Crystal & Space group & Case & Functional & Calculated band-gap energy [eV] & measured \\
\hline
Sb$_2$CO & P$\bar{6}$m2 & at 15 GPa & GGA-PBE & 0.00 & - \\
aluminium nitride & F$\bar{4}$3m & - & HSE & 4.57 & band gap 5.34 eV (zinc blende, indirect) \\
scandium gallium aluminum oxide (Sc$_2$GaAlO$_6$) & P$\bar{6}$m2 & at 4 GPa & HSE & 5.38 & - \\
Bi & C2/m & - & LAK & 0.00 & Bi (phase not stated): band gap 0.8 eV (monolayer, planar honeycomb bonded to SiC(0001), topologically nontrivial gap) \\
ZrOSe & F$\bar{4}$3m & - & r²SCAN & 1.25 & - \\
iron cobalt nickel boride (FeCoNi$_2$B$_2$) & Fmm2 & applied [100]–[010] shear of +2.25% & GGA-PBEsol & 0.00 & - \\
lithium calcium nitride (LiCaN) & Pnma & - & HSE06@PBE & 2.55 & - \\
O3-sodium cobalt oxide & R$\bar{3}$m & - & GW (G₀W₀@PBEsol) & 1.55 & - \\
cubic calcium zirconium trioxide & - & - & HSE & 4.90 & - \\
Mn-Co-Ni compound MnCoNi$_2$ & Pmmm & +0.5% uniaxial strain parallel to [001] & r²SCAN & 0.00 & - \\
beta-mercury(II) sulfide & F$\bar{4}$3m & - & PBE0 & 0.54 & HgS (F-43m): optical gap 0.54 eV (film, absorption edge from transmission and reflection) \\
cubic perovskite yttrium monoaluminate & Pm$\bar{3}$m & at 5 GPa & PBE0@PBE & 5.44 & - \\